First-principles data

Q: What does HSEsol give for FeV2O4 [Fd-3m]?
A: The V/N is 10.5 A^3/atom.
Measurements on it find a volume of 10.79 Å³/atom (diffraction).

Q: What does vdW-DF2 give for LiInS2 [Pna21]?
A: The V/N is 24.4 A^3/atom.
In experiments on LiInS2 (Pna21), the volume is 22.43 Å³/atom (diffraction).

Task: estimate the HSE06 result for Fe2P-type Pt2Ge.
Answer: V/N 15.3 A^3/atom

Q: What does PBE give for Rb2ZrF6 [P-3m1]?
A: The V/N is 18.7 A^3/atom.
In experiments on it, the volume is 17.60 Å³/atom (diffraction).